PBE gives the (100) surface of RhO2 [P42/mnm] (6.7 Å film) a density of states within about 0.2 eV of the Fermi level of 0.915 states/eV per atom.
PBE gives CsTlI2Br [P4/mmm] a computed band gap of 0.00 eV.
rVV10 gives CdPd7Si4 [Cm] (dopants far apart) (remark: doubtful: the cells may differ in a second way, such as a distortion that only some of them made, so their differences needn't come from the stated change) a density of states within about 0.4 eV of the Fermi level of 0.318 states/eV per atom.
r2SCAN predicts that TiWN2 [Pmm2] has a lattice constant a of 2.790 Å, a lattice constant b of 2.863 Å and a lattice constant c of 4.949 Å.
PBEsol predicts that GaAlP2 [P3m1] (remark: doubtful: it includes the strain energy of another functional's geometry) has a formation energy of -0.47 eV/atom.
PBE gives a Pb(Al) center (site 2 of 2) in InGaAl2O6 [R3] (1 out of 8) a net spin moment of the cell of 0.926 μB and a largest spin moment on one atom of 0.232 μB.
MACE-MPA-0 (machine-learned potential) gives the (110) surface of Fe2CoNi [P4/mmm] (8.2 Å thick) a surface energy of 2.17 J/m2.
PBEsol gives TiTa2Ge2Si4 [C2] a density of states within about 0.4 eV of the Fermi level of 0.287 states/eV per atom.
PBEsol predicts that the (11-20) surface of SnGe4SeTe4 [R3m] (6.3 Å thick) has a mean distance to the nearest neighbour of 2.660 Å, a distance between the film's outermost nuclei of 4.172 Å and a shortest distance between two atoms of 2.558 Å.
PBEsol gives TiAl3-type Pd3In [I4/mmm] a mean Fermi velocity of 6.181 10⁵ m/s.
PBE+D3(BJ) gives a 2D sheet of WMo2S3Se3 [Cm] (2-layer stack) a computed band gap of 1.12 eV.
LDA gives a Cd(Sc) center in TlScS2 [P63/mmc] (1-in-8 doping, with +1% equibiaxial strain parallel to (0001)) a computed widest gap near the Fermi level of 0.623 eV and a computed gap between filled and empty levels of 0.000 eV. When undoped TlScS2 (P63/mmc) is measured, the band gap is 1.51 eV (optical).
r2SCAN predicts that Li2PdO2 [Immm] has a volume of 10.3 Å³/atom. In experiments on it, the volume is 10.41 Å³/atom (diffraction).
r2SCAN gives a P(O) center (next to 1 Nb and 1 Ta) in TaNbO5 [P21/m] (1 out of 20) a net spin moment of the cell of 1 μB and a largest spin moment on one atom of 0.429 μB.
HSE06@PBE predicts that the (11-20) surface of MgZnSe2 [P3m1] (4.1 Å thick) has a computed band gap of 3.87 eV.
MACE-MPA-0+D3(BJ) (machine-learned potential) gives In4Se3S [Cm] a volume of 29.4 Å³/atom.